First-principles data

At the MVS level, K$_2$TiNbO$_6$ (space group Fm-3m) shows an electronic density of states near the Fermi level (within about 0.2 eV) of 0.464 states/eV per atom.
According to HSE06+D3(BJ), ordered SnSe$_{0.75}$S$_{1.25}$ (space group Cm) has a ΔE$_f$ of -0.55 eV atom⁻¹.
According to OFR2, Ir$_6$Zn$_3$ZrAl$_2$ (space group Immm) ((100) in-plane biaxial strain of +1.5%, no out-of-plane cell relaxation) has an electronic density of states near the Fermi level (within about 0.4 eV) of 0.249 states/eV per atom.
At the MACE-MPA-0 (machine-learned potential) level, ordered Mg$_{0.5}$Hg$_{0.5}$S (space group R-3m) (remark: without LO-TO splitting) shows an ω$_{max}$(Γ) of 385 cm⁻¹.
According to r2SCAN, ordered In$_{0.4}$Al$_{0.6}$N (space group R3m) (biaxially strained by +1% in the (0001) plane) has a lowest zone-centre optic mode frequency (negative when imaginary) of 64.42 cm⁻¹, an average ε$_∞$ of 5.425 and a direction-averaged n(0) of 2.329.
According to HSE06, Tl2PdClBr3 (space group Amm2) has a unit-cell parameter a of 4.402 Å, a unit-cell edge length b of 10.42 Å, a c of 10.76 Å, a crystal density of 5.322 g/cm3, an average nearest-neighbor distance of 2.673 Å and an average distance between Tl and its 8 nearest neighbours of 3.452 Å.
At the r2SCAN level, Sr2ZnGa3 (space group Cm) shows an electronic density of states near the Fermi level (within about 0.2 eV) of 0.325 states/eV per atom.
According to PBEsol, ScAlNb$_2$O$_8$ (space group P2) has a hole effective mass (harmonic mean over directions) of 1.890 m0, a Voigt–Reuss–Hill shear modulus of 72.02 GPa, an E$_{VRH}$ of 192.5 GPa, a frequency of the highest optical mode at Γ in the computed cell of 814.0 cm⁻¹, a ΔE$_{mix}$ vs. P2/c ScNbO$_4$ and P2/c AlNbO$_4$ of 18.20 meV atom⁻¹ and a polycrystalline Poisson's ratio ν (Hill average) of 0.337.
According to PBEsol, Ag$_2$HgSnS$_3$Se (space group Cm) has a lowest zone-centre optic mode frequency (negative when imaginary) of 23.68 cm⁻¹.
At the SevenNet-l3i5 (machine-learned potential) level, Ni$_3$AuSn$_2$ (space group P6/mmm) shows an atomic volume of 17.2 Å3/atom.
At the HSE06 level, ordered Sn$_{2.5}$Ge$_{0.5}$Si$_2$C (space group Cm) shows an atomic volume of 21.6 Å3/atom.
According to PBEsol, Ti$_4$ZnAlN$_2$ (space group P-6m2) (remark: without LO-TO splitting) has an ω$_{max}$(Γ) of 623 cm⁻¹.
According to HSE06, Rb$_2$PdAgF$_6$ (space group Fm-3m) has an atomic volume of 16.9 Å3/atom.
At the PBEsol level, Cu$_2$AlBSe$_4$ (space group I-4) shows an elastic Debye temperature θ$_D$ of 336.0 K.
According to LDA, 3R-MoSe2 (space group R3m) (-3% uniaxial strain along [11-20]) has a strain energy E$_s$ of 11.04 meV atom⁻¹ and an applied uniaxial stress (σ > 0 for tension) of -6.151 GPa.
At the PBEsol level, LiYCu$_4$ (space group F-43m) shows a lowest zone-centre optic mode frequency (negative when imaginary) of 129.3 cm⁻¹.
According to PET-OMat-S (machine-learned potential), CdSe (space group I4/m) has an atomic volume of 35.7 Å3/atom. As measured, CdSe (P63mc) has a volume of 28.05 Å³/atom (diffraction).
According to r2SCAN, ordered CuScSe$_{0.5}$S$_{0.5}$Te (space group C2) (remark: without LO-TO splitting) has an ω$_{max}$(Γ) of 361 cm⁻¹.
At the mTASK level, ordered Ga$_{0.75}$Al$_{0.25}$P$_{0.5}$As$_{0.5}$ (space group R3m) (biaxially strained by +2% in the (11-20) plane) shows a calculated smallest valence-to-conduction band gap at the same k-point of 1.978 eV.
According to rVV10, VZnBr$_4$ (space group C2/m) (same cell size and shape as VCdBr$_4$) has a magnetization M of 0.50 μB/atom.
According to PBEsol, MnCoPtNi (space group Pmmm) has an atomic volume of 11.9 Å3/atom.
According to LDA, W$_2$OF$_8$ (space group C2/m) has a calculated band gap E$_g$ of 0.00 eV.
According to HSE06, SrBi$_2$O$_6$ (space group P-31m) ((10-10) in-plane biaxial strain of +4.5%, no out-of-plane cell relaxation) has an average nearest-neighbor distance of 2.173 Å, a d$_{min}$(Sr–first shell) of 2.675 Å and a maximum first-shell bond length around strontium of 2.744 Å.
At the LDA (VWN) level, HfTiNbSe6 (space group R3) shows an electronic density of states near the Fermi level (within about 0.4 eV) of 0.489 states/eV per atom.